compound	space group	case	theory	remark	result	expt.
GaS	R-3m	uniaxially strained by -1% along [11-20]	revPBE0	-	computed band gap 3.15 eV	GaS (3-layer polytype, R-3m): band gap 2.55 eV (film, room-temperature photoluminescence)
VAu7	Fm-3m	in the VRh7 lattice	r2SCAN meta-GGA	without LO-TO splitting	top optical phonon 304 cm⁻¹	-
SnGeSeTe	P4mm	-	r2SCAN meta-GGA	-	lowest optical phonon at the zone centre (negative if imaginary) -35.54 cm⁻¹	-
YZnGa	P63mc	P = 8 GPa	r2SCAN meta-GGA	without LO-TO splitting	top optical phonon 243 cm⁻¹	-